DFT results

Mn3NaO6 in C2/m, No. 12 | hybrid DFT (HSE06) | maximum site-projected spin moment: 2.974 μB
ErMn2Si2 in I4/mmm, (100) surface, 3.8 Å film | r2SCAN+SOC | maximum site-projected spin moment: 3.271 μB | magnitude of the largest atomic orbital magnetic moment: 1.108 μB
IrNa2O4(001) slab in C2/m, No. 12, 10.4 Å slab | hybrid DFT (HSE06) | maximum site-projected spin moment: 0.505 μB
TaMg2N3 in C2/m, No. 12, Mo-on-Ta substitution (MoTa), 1 in every 6 substituted | r2SCAN+D3(BJ)-ATM (remark: doubtful: differences from other cells or methods may come from unequal k-meshes, smearings or other settings) | maximum site-projected spin moment: 0.502 μB
Pt2CoO6(10-11) slab in P-31m, No. 162, 12.0 Å slab | HISS | maximum site-projected spin moment: 3.230 μB
FeCrSr4O6 in C2/m, No. 12 | TM (remark: not the ground state; doubtful: the run may have ended in a false, metastable or unconverged electronic or spin state) | maximum site-projected spin moment: 3.275 μB
Bi2InFeO6 in R3 | WC | maximum site-projected spin moment: 3.935 μB
NiTaO4 in I41md, (110) surface, 11.6 Å film | DFT-PBEsol | maximum site-projected spin moment: 0.882 μB
rhombohedral MnCoLa2O6(11-20) slab, 10.9 Å slab | hybrid DFT (HSE06) | maximum site-projected spin moment: 2.857 μB
MnTa2S4Se2 in P3m1, V substituting for Ta (site 1 of 2), 1 in 8 | r2SCAN+rVV10 (remark: not the ground state) | maximum site-projected spin moment: 3.359 μB
UMnO4 in Imma | DFT-PBEsol | maximum site-projected spin moment: 4.114 μB
MoCuO4-III in P-1, No. 2 | DFT (r2SCAN) (remark: not the ground state) | maximum site-projected spin moment: 0.686 μB
V2Al2O7 in C2/c, No. 15 | mTASK | maximum site-projected spin moment: 1.189 μB
TiScLa2O6 in P2_1/c, No. 14 | DFT (r2SCAN) | maximum site-projected spin moment: 0.651 μB
Cs4RuO4 in I4/m, (100) surface, 12.8 Å film | DFT-PBEsol (remark: not the ground state) | maximum site-projected spin moment: 1.048 μB
RuTiSr3O7 in I4mm, No. 107 | HSEsol | maximum site-projected spin moment: 1.255 μB
K4PbF6 in R-3c, neutral K vacancy (8-fold site), 44-atom cell | DFT-PBEsol (remark: doubtful: the cell's symmetry or starting geometry may have kept it from a lower structure) | maximum site-projected spin moment: 0.093 μB
Mn2WTa3(101) slab in P4/mmm, No. 123, 11.7 Å slab | DFT (LDA) (remark: doubtful: the result may owe much to the strain of another method's geometry) | maximum site-projected spin moment: 3.791 μB
Ba2CuGe2O7 in P-421m, (100) surface, 12.7 Å film | hybrid DFT (HSE06) | maximum site-projected spin moment: 0.781 μB
GdKS2(11-20) slab in R-3m, No. 166, 6.1 Å slab | HISS | maximum site-projected spin moment: 7.015 μB
hexagonal Gd2O2S in P-3m1, No. 164 | hybrid DFT (HSE06) | maximum site-projected spin moment: 6.932 μB; vs measured: ordered moment 6.78 μB (powder, for Gd, 1.8 K, magnetisation plateau above 12 T)
Bi4Si3O12 in I-43d, Ni substituting for Bi, 1 in 8 | DFT (r2SCAN) | maximum site-projected spin moment: 1.795 μB
ScCo in Pm-3m, (110) surface, 10.9 Å film | DFT-PBEsol | maximum site-projected spin moment: 0.000 μB
NaLiCuF6 in P312, (11-20) surface, 10.1 Å film | HSE03 | maximum site-projected spin moment: 1.241 μB